{"compound": "ordered Sr0.5Ca0.5HfO3", "space_group": "R3, rhombohedral", "method": "DD-RSH-CAM with spin-orbit coupling", "theoretical energy band gap [eV]": 7.42}
{"compound": "TiNb2Sn", "space_group": "P4_2/mmc, tetragonal", "method": "DFT-PBE", "largest atomic magnetic moment [μB]": 0.12, "saturation magnetization [T]": 0.04, "absolute value of the spin polarization at E_F [%]": 4, "FM stabilisation energy against the most favourable competing order [meV per magnetic atom]": 1}
{"compound": "BaCO3", "space_group": "P4bm, tetragonal", "method": "DFT-HSE06", "average volume per atom [Å^3/atom]": 13.8, "lab value": "BaCO3 (Pnma): volume 15.23 Å³/atom (diffraction)"}
{"compound": "Lu5Al3O12", "space_group": "Ia-3d, cubic", "method": "DFT-HSE06", "average volume per atom [Å^3/atom]": 12.0}
{"compound": "La2Sb3", "space_group": "I-43d, cubic", "method": "DFT-PBE", "calculated density [g/cc]": 6.29, "formation energy with respect to competing phases [meV/atom]": 197, "E_coh per atom [eV/atom]": 4.15, "density of states at the Fermi energy [per eV per atom]": 0.15}
{"compound": "FeCo2PdN", "space_group": "P4/mmm", "method": "DFT-r2SCAN", "calculated density [g/cc]": 8.85, "formation energy with respect to competing phases [meV/atom]": 10, "E_coh per atom [eV/atom]": 4.70, "density of states at the Fermi energy [per eV per atom]": 0.56}
{"compound": "BiPt4Te3", "space_group": "Imm2", "method": "DFT-r2SCAN", "average volume per atom [Å^3/atom]": 22.2}
{"compound": "Li6NBr3", "space_group": "Fm-3m, cubic", "method": "r2SCAN+rVV10", "E_f [eV/atom]": -1.18}
{"compound": "Tl3B3S10", "space_group": "P-1", "method": "DFT-r2SCAN", "high-frequency dielectric constant ε_∞ (r2SCAN)": 5.77}
{"compound": "InTaS3I", "space_group": "Pmmn, orthorhombic", "method": "r2SCAN+rVV10", "theoretical energy band gap [eV]": 0.00}
{"compound": "hexagonal Laves phase VBe2", "method": "DFT-r2SCAN", "shear modulus G [GPa]": 135, "E [GPa]": 314}
{"compound": "BaMnO2", "space_group": "P3_121, trigonal", "system": "transition: Néel", "method": "r2SCAN+U fit to orders, Monte Carlo", "T_N from exchange constants fitted to spin-configuration energies [K]": 209}
{"compound": "LiMgBO3", "space_group": "Cm", "method": "DFT-r2SCAN", "average volume per atom [Å^3/atom]": 9.4}
{"compound": "CsVTeO6", "space_group": "Ima2", "method": "r2SCAN+U", "E_f [eV/atom]": -1.88}
{"compound": "KAgIrF7", "space_group": "C2/c, monoclinic", "method": "DFT-r2SCAN", "largest altermagnetic band splitting [eV]": 0.35, "average altermagnetic spin splitting [eV]": 0.052, "energy gain of the most stable altermagnetic configuration over the lowest non-altermagnetic one [meV per magnetic atom]": 5.1}
{"compound": "NaLaS2", "space_group": "R3m, rhombohedral", "method": "r2SCAN+rVV10", "calculated density [g/cc]": 3.69, "formation energy with respect to competing phases [meV/atom]": 30, "E_coh per atom [eV/atom]": 4.98}
{"compound": "NaTe4", "space_group": "P-1", "method": "r2SCAN+rVV10", "gravimetric O2 uptake in the first step [%]": 4.5}
{"compound": "AgHgI3", "space_group": "Cc, monoclinic", "system": "no spin", "method": "r2SCAN+rVV10", "E_f [eV/atom]": -0.29}
{"compound": "Fe3Se4", "space_group": "Pmm2", "method": "DFT-PBE", "largest atomic magnetic moment [μB]": 2.20, "saturation magnetization [T]": 0.00, "absolute value of the spin polarization at E_F [%]": 0.0, "lab value": "Fe3Se4 (C2/m): ordered moment 2.89 μB (for Fe, on one of the two iron sites, at 4.2 K, by neutron diffraction); Fe3Se4 (monoclinic, NiAs type with ordered vacancies, C2/m): saturation magnetisation 0.101 T (single crystal, 90 K, torque)"}
{"compound": "BaSeO3", "space_group": "P2_1/m, monoclinic", "method": "DFT-r2SCAN", "E_f [eV/atom]": -2.07, "lab value": "formation enthalpy -1040.6 kJ/mol (single crystal, 298 K)"}
{"compound": "demicheleite-(I) (BiSI)", "method": "DFT-r2SCAN", "high-frequency dielectric constant ε_∞ (r2SCAN)": 8.66}
{"compound": "NiHfTa2O8", "space_group": "P2, monoclinic", "method": "DFT-PBE", "largest atomic magnetic moment [μB]": 1.57, "saturation magnetization [T]": 0.00, "FM stabilisation energy against the most favourable competing order [meV per magnetic atom]": -6}
{"compound": "antiperovskite Ba3SnO", "space_group": "Pm-3m", "method": "DFT-PBE", "net spin moment [Bohr magnetons per atom]": 0.00}
{"compound": "Ba2Cu3O4Br2", "space_group": "C2/m, monoclinic", "method": "r2SCAN+rVV10", "average volume per atom [Å^3/atom]": 22.1, "lab value": "Ba2Cu3O4Br2 (I4/mmm): volume 20.31 Å³/atom (diffraction)"}
{"compound": "KTcO(AsO4)", "space_group": "C2/c, monoclinic", "method": "DFT-HSE06", "average volume per atom [Å^3/atom]": 13.3}
{"compound": "Cs2HfTe3", "space_group": "C2/m, monoclinic", "method": "DFT-PBE", "theoretical energy band gap [eV]": 1.04}
{"compound": "CaAuSb", "space_group": "P6_3mc, hexagonal", "method": "DFT-PBE", "net spin moment [Bohr magnetons per atom]": 0.00}
{"compound": "NiAuGa2", "space_group": "P-3m1, trigonal", "method": "DFT-r2SCAN", "net spin moment [Bohr magnetons per atom]": 0.00}
{"compound": "baddeleyite-type TiO2", "space_group": "P21/c", "method": "DFT-r2SCAN", "net spin moment [Bohr magnetons per atom]": 0.00}
{"compound": "KAgSe", "space_group": "P4/nmm, tetragonal", "method": "HSEsol", "theoretical energy band gap [eV]": 1.30}
{"compound": "BaFe(SO4)2", "space_group": "P-1", "method": "PBEsol+U+V (U and V by linear response)", "largest atomic magnetic moment from PBEsol+U+V [μB]": 3.47}
{"compound": "cubic CsHgCl3", "space_group": "Pm-3m", "method": "r2SCAN+rVV10", "shear modulus G [GPa]": 14, "E [GPa]": 38}